Simulation summary

We ran GGA-PBEsol on La₅Sb₈Y₃ [R3̄m] (+0.75% (0001) biaxial strain) and found that its calculated band gap is 0.00 eV.

We ran r²SCAN+D3(BJ) on CIN [R3m] (at 2 GPa) and found that its calculated band gap is 4.41 eV.

When Na2CdSnSe4 [I-4] is calculated with GGA-PBEsol, the calculated band gap is 1.31 eV.

We ran HSE06@PBE on Hf3ZrO8 [P-4m2] (-3% biaxial strain in the (110) plane, other dimensions held) and found that its calculated band gap is 6.13 eV.

When BLiN₂Zn [I4̄m2] is calculated with TASK, the calculated band gap is 3.56 eV.

When HfO₆Pb₂Zr [Fm3̄m] is calculated with GW (G0W0 from HSE06), the calculated band gap is 3.11 eV.

We ran HSE06 on Pb4MgSe3Te2 [R-3m] and found that its calculated band gap is 0.81 eV.

When Mo₂NbS₈Sn [Amm2] (uniaxial [001] strain of -0.8%) is calculated with HSE06+D3(BJ), the calculated band gap is 0.00 eV.

We ran r²SCAN on CaCl₄Pd [I4/mcm] (keeping the CaCuCl₄ lattice) and found that its calculated band gap is 0.94 eV.

We ran AM05 on C₂Ge₁₃Si [Cm] (uniaxial [001] strain of -3%) and found that its calculated band gap is 0.00 eV.

When rhombohedral Bi₂Se₃ (+1% strain along [112̄0], no Poisson relaxation) is calculated with HSE06+D3, the calculated band gap is 0.92 eV. As measured, unstrained Bi2Se3 (quintuple-layer structure, R-3m) has a band gap of 0.3 eV (ARPES).

We ran HISS on Al₂Fe₉Si [P3̄m1] and found that its calculated band gap is 0.00 eV.

We ran AM05 on GeO₄Zn₂ [I4̄2d] (pressurized to 2.5 GPa) and found that its calculated band gap is 2.11 eV. Experimentally, GeO4Zn2 (R-3) at ambient pressure has a band gap of 4.4 eV (powder, diffuse reflectance).

We ran mBJ on ScZrNO2 [I212121] (at 8 GPa) and found that its calculated band gap is 3.13 eV.

We ran GGA-PBEsol on Li₃N [P6/mmm] and found that its calculated band gap is 1.09 eV. When Li3N (P6/mmm) is measured, the band gap is 2.18 eV (hexagonal alpha-Li3N, single crystal, optical measurement).

We ran HSE06+D3 on As₂Ge₃Sb [C2/m] and found that its calculated band gap is 0.63 eV.

When AlCr₂InSe₆ [Cm] (AFM, alternating (001) planes) is calculated with LDA, the calculated band gap is 0.63 eV.

When Fe₃MnNiPd₃ [Pmm2] (+1.6% (001) biaxial strain) is calculated with GGA-PBEsol, the calculated band gap is 0.00 eV.

When Ba₅Ga₅Sn [P6̄m2] (+3.6% (0001) biaxial strain, out-of-plane dimension fixed) is calculated with HSE06, the calculated band gap is 0.00 eV.

We ran LDA on CSe₂ [R3̄c] and found that its calculated band gap is 2.43 eV.

We ran r²SCAN+D4 on C₈H₁₂S₄ [P1̄] and found that its calculated band gap is 1.82 eV.

We ran LDA on AlO₄W [Pmmm] and found that its calculated band gap is 0.00 eV.

We ran LDA on Al₃O₇P [R3m] and found that its calculated band gap is 5.43 eV.

We ran HSEsol on Ge4Si3 [R3m] and found that its calculated band gap is 0.91 eV.